First-principles data

With vdW-DF-cx, we obtain for LiMgLaPd2 in I-4m2 (+1.6% uniaxial strain along [100]) a computed band gap of 0.00 eV.
Experiment gives Cu2BaO2 (I41/amd) a volume of 16.48 Å³/atom (diffraction). With HSE06, we obtain for Cu₂BaO₂ in #141 an average volume per atom of 16.6 Å3/atom.
Calculations on Sr2AuN in R-3m with LDA (remark: doubtful) yield a harmonic mean of the directional hole effective masses of 1.117 m_e.
Calculations on GaAl2BSb4 in P3m1 with r2SCAN yield a ρ_calc of 4.872 g/cm³, a mean nearest-neighbour (NN) spacing of 2.523 Å, a unit-cell parameter a of 4.186 Å, a c-axis length of 13.96 Å and a mean distance between the Sb site and its first-shell neighbors of 2.579 Å.
With LDA, we obtain for AuAlTe2 in I-42d an E_form of -0.26 eV atom⁻¹.
Calculations on B4PAs2Sb in Pmm2 with HISS+SOC yield a computed minimum direct band gap of 1.697 eV.
Calculations on WAlYO₆ in #149 with mBEEF yield a harmonic mean of the directional hole effective masses of 1.921 m_e.
With HSE06, we obtain for orthorhombic LaGaO3 in Pnma (+4.5% shear strain between [001] and [010]) a mean nearest-neighbour (NN) spacing of 2.055 Å, a shortest center-to-vertex distance in the Ga coordination polyhedron of 1.967 Å and a maximum first-shell Ga–neighbour separation r_max of 2.008 Å.
With PBE0, we obtain for chalcopyrite CuBSe₂ an average volume per atom of 17.0 Å3/atom.
With r2SCAN, we obtain for KTlS3 in Cmc21 (+1.12% shear strain between [001] and [010]) a mean nearest-neighbour (NN) spacing of 2.515 Å, a shortest center-to-vertex distance in the K coordination polyhedron of 3.142 Å and a maximum first-shell K–neighbour separation r_max of 3.634 Å.
Calculations on ordered AlP₀.₈As₀.₂ in #119 (external pressure of 3 GPa) with revTPSS yield an average volume per atom of 20.4 Å3/atom.
With BLYP, we obtain for Zn₄RhSc in #216 ([001] axis strained uniaxially by -1.2%) an average volume per atom of 15.1 Å3/atom.
With r²SCAN+D3(BJ), we obtain for ZrSSe in #156 (external pressure of 4.5 GPa) an average volume per atom of 21.9 Å3/atom.
With r2SCAN, we obtain for AgLi₃Ba₄Sb₄ in #44 a harmonic mean of the directional hole effective masses of 0.245 m_e.
Calculations on Al₂Co₂Si in #164 ([0001] axis strained uniaxially by -1%) with MACE-MPA-0 (machine-learned potential) (remark: without LO-TO splitting) yield a highest-frequency Γ mode without LO–TO splitting of 358 1/cm.
With HSE06, we obtain for Al₂V in #65 (remark: without LO-TO splitting) a highest-frequency Γ mode without LO–TO splitting of 410 1/cm.
With PET-OMat-S+D3(BJ) (machine-learned potential), we obtain for BiSb₃S₄Se₂ in #8 an average volume per atom of 25.3 Å3/atom.
Calculations on ordered Sn₀.₁₂₅Ge₀.₇₅Si₀.₁₂₅ in #156 (external pressure of 1 GPa) with PET-MAD-S 1.6 (machine-learned potential) yield an average volume per atom of 23.7 Å3/atom.
With PET-MAD-S 1.6+D3(BJ) (machine-learned potential), we obtain for InSiS₃ in #162 (biaxial ε_∥ = +1%, (0001) plane) a lowest optical phonon frequency at Γ (imaginary shown as negative) of 58.72 1/cm.
Calculations on ordered CdS₀.₄Se₀.₂Te₀.₄ in #119 with PBEsol yield an E_form of -0.50 eV atom⁻¹.
Calculations on AlMn₃Cr₂ in #123 (biaxial ε_∥ = -1.5%, (001) plane) with HSE06 yield a lowest optical phonon frequency at Γ (imaginary shown as negative) of 165.3 1/cm.
Calculations on CoVSi in #186 with r2SCAN yield a unit-cell parameter a of 3.847 Å, a c-axis length of 5.679 Å, a ρ_calc of 6.295 g/cm³ and a mean nearest-neighbour (NN) spacing of 2.317 Å.
Calculations on AcCsSeS in #10 with r2SCAN (remark: doubtful) yield a harmonic mean of the directional hole effective masses of 0.726 m_e.
Measurements on unstrained Co (P63/mmc) find an ordered moment of 1.72 μB (for Co, 0 K, neutron diffraction). With mBEEF, we obtain for hcp cobalt metal ([11̄00] axis strained uniaxially by +1%) an electronic DOS in a window of about ±0.2 eV centered on the Fermi energy of 0.798 states/eV per atom, a spin polarisation near the Fermi level of -68.70 %, a largest local magnetic moment (spin contribution) of 1.765 μ_B, a ΔE vs. the undeformed cell of -0.138 meV atom⁻¹ and an axial stress under uniaxial loading (tensile positive) of 1.312 GPa.